DFT results

Q: What does PET-OMAD-S (machine-learned potential) give for Ga5Al3N3As5 (P3m1)?
A: The shear modulus (Hill average) is 36.63 GPa, the Young's modulus (Hill average) is 96.31 GPa, the elastic constant C11 is 125.0 GPa, the elastic constant C12 is 66.02 GPa, the elastic constant C13 is 55.79 GPa and the elastic constant C33 is 179.7 GPa.

Q: What does rSCAN give for monoclinic Ag2CO3 (+3.6% shear deformation between [100] and [010])?
A: The mean electron mass is 0.68 m_e.

Q: What does GGA-PBE give for IrPd2NiGe2 (No. 115) (-1.6% [001] uniaxial strain)?
A: The calculated band gap is 0.00 eV.

Task: estimate the r²SCAN result for YGaN2 (No. 115).
Answer: calculated band gap 0.77 eV

Q: What does GGA-PBE give for AuInHf2O6 (No. 123) (remark: doubtful)?
A: The density of states within about 0.2 eV of the Fermi level is 0.250 states/eV per atom.

Task: estimate the PET-MAD-S 1.6 (machine-learned potential) result for CuTi (No. 63) (remark: doubtful: it relaxed to a cell whose proportions differ from the given one's by over 8%; without LO-TO splitting).
Answer: top optical phonon 258 cm-1

Q: What does GGA-PBE give for NaCl-type TlBr?
A: The shear modulus (Hill average) is 6.48 GPa, the Young's modulus (Hill average) is 17.22 GPa, the elastic constant C11 is 35.83 GPa, the elastic constant C12 is 7.08 GPa and the elastic constant C44 is 3.55 GPa.
Experimentally, TlBr (CsCl type, Pm-3m) has a shear modulus of 8.79 GPa (single crystal, 300 K, Hill average of single-crystal constants, ultrasonic pulse). Experimentally, TlBr (Pm-3m) has a Young's modulus of 24 GPa.

Q: What does PBE+U give for Gd3Ag2As3 (P63/mmc)?
A: The calculated gap between filled and empty bands at the mesh's k-points, which can be wider than the band gap (0 if under 0.1 eV) is 0.00 eV.

Task: estimate the vdW-DF2 result for W2Mo2S7Se (No. 6) (biaxially strained by -2.4% in the (001) plane) (remark: doubtful).
Answer: mean electron mass 0.71 m_e

Task: estimate the GGA-PBEsol result for Ge2BC2 (I4/mmm).
Answer: density of states within about 0.2 eV of the Fermi level 0.152 states/eV per atom

Task: estimate the GGA-PBEsol result for cubic PbTiO3.
Answer: calculated band gap 1.57 eV

Task: estimate the MACE-MPA-0 (machine-learned potential) result for In2Ga3As5 (I-4m2) (+0.75% uniaxial strain along [110]).
Answer: energy relative to the unstrained cell 0.169 meV/atom and uniaxial stress, positive in tension 0.282 GPa

Task: estimate the LDA result for Zr2S3Se (No. 156) (remark: doubtful: it includes the strain energy of another functional's geometry).
Answer: energy of formation -1.60 eV/atom

Q: What does GGA-PBEsol give for Ba2TiTaO6 (No. 123) (-3% (110) biaxial strain, out-of-plane dimension fixed)?
A: The calculated band gap is 0.00 eV.

Task: estimate the HSEsol result for Al3GaO6 (R3) (at 8 GPa).
Answer: calculated smallest direct gap 7.088 eV
Measurements on Al3GaO6 (alloy, R-3c) find a band gap of 7.88 eV (film, XPS energy-loss onset).

Task: estimate the PBE+D3(BJ) result for W3MoS2Se6 (No. 156) (-3% strain along the [1-100] axis, no transverse cell relaxation).
Answer: calculated band gap 0.64 eV